{"compound": "Ba2O6PbSn", "space_group": "P4/mmm, No. 123", "system": "(001)-plane biaxial strain: -2.25%", "method": "DFT-PBEsol", "mean atomic volume [Å3/atom]": 14.5}
{"compound": "TiV", "space_group": "Cmmm, No. 65", "method": "MEAM (force field)", "mean atomic volume [Å3/atom]": 15.7}
{"compound": "BiSb3Se4Te2", "space_group": "Pm, No. 6", "system": "(001)-plane biaxial strain: +1.6%", "method": "PBE+D3(BJ)", "mean atomic volume [Å3/atom]": 28.8}
{"compound": "Hf3O8", "space_group": "Cmmm, No. 65", "method": "MACE-MPA-0 (machine-learned potential)", "mean atomic volume [Å3/atom]": 14.0}
{"compound": "Ge3ZrSn2O9", "space_group": "Cmmm", "method": "DFT-r2SCAN", "mean atomic volume [Å3/atom]": 13.6}
{"compound": "BiSbTe3", "space_group": "Cm, No. 8", "method": "r²SCAN+D3(BJ)", "mean atomic volume [Å3/atom]": 33.9}
{"compound": "NbTi5", "space_group": "Pmm2, No. 25", "system": "(001)-plane biaxial strain: -3%", "method": "PET-OMAD-S (machine-learned potential)", "mean atomic volume [Å3/atom]": 16.1}
{"compound": "ClNbP", "space_group": "P-6m2, No. 187", "method": "vdW-DF-C09", "mean atomic volume [Å3/atom]": 18.6}
{"compound": "AlAuCu2", "space_group": "Fm-3m, No. 225", "method": "DFT-PBEsol", "mean atomic volume [Å3/atom]": 13.7}
{"compound": "AgCu2Sn", "space_group": "Pmmn, No. 59", "method": "PET-OMat-S (machine-learned potential)", "mean atomic volume [Å3/atom]": 16.1}
{"compound": "Ni9PdPt2", "space_group": "P4/mmm, No. 123", "method": "DFT-PBE", "mean atomic volume [Å3/atom]": 12.2}
{"compound": "Hf3Se10V2", "space_group": "P-3m1, No. 164", "method": "PBE+D3(BJ)", "mean atomic volume [Å3/atom]": 22.1}
{"compound": "Pb4SnS3Se2", "space_group": "I4mm", "method": "DFT-PBEsol", "mean atomic volume [Å3/atom]": 26.3}
{"compound": "Ga4P3As", "space_group": "Cm", "method": "r²SCAN+D3(BJ)", "mean atomic volume [Å3/atom]": 20.6}
{"compound": "HgSeSnTe", "space_group": "Pmm2, No. 25", "system": "+4.5% axial strain in the [010] direction", "method": "PET-OMat-S (machine-learned potential)", "mean atomic volume [Å3/atom]": 30.9}
{"compound": "ordered CdS0.5Te0.5", "space_group": "P3m1, No. 156", "system": "(0001)-plane biaxial strain: +0.75%", "method": "SCAN", "mean atomic volume [Å3/atom]": 30.1}
{"compound": "BiLi2S4Sb", "space_group": "Pmma, No. 51", "system": "under 0.5 GPa", "method": "DFT-PBE", "mean atomic volume [Å3/atom]": 20.9}
{"compound": "Ca2O6SnTi", "space_group": "P4/mmm, No. 123", "system": "under 12 GPa", "method": "DFT-PBEsol", "mean atomic volume [Å3/atom]": 11.5}
{"compound": "S2Sc2Se", "space_group": "I-4m2, No. 119", "system": "under 1.5 GPa", "method": "WC", "mean atomic volume [Å3/atom]": 23.2}
{"compound": "Cu4ScY3", "space_group": "Im-3m, No. 229", "system": "(001)-plane biaxial strain: +3%", "method": "DFT (LDA)", "mean atomic volume [Å3/atom]": 18.9}
{"compound": "ZrSi2C3", "space_group": "P3m1", "method": "r²SCAN+rVV10", "mean atomic volume [Å3/atom]": 11.4}
{"compound": "δ3-MoN", "system": "(0001)-plane biaxial strain: -2%", "experimental value": "unstrained MoN (P63mc): volume 10.01 Å³/atom (diffraction)", "method": "PET-MAD-S 1.6 (machine-learned potential)", "mean atomic volume [Å3/atom]": 9.8}
{"compound": "hexagonal CsMgCl3", "space_group": "P63/mmc", "method": "DFT (LDA)", "mean atomic volume [Å3/atom]": 24.9}
{"compound": "Zr7As4O8", "space_group": "P-1", "method": "DFT-r2SCAN", "mean atomic volume [Å3/atom]": 16.8}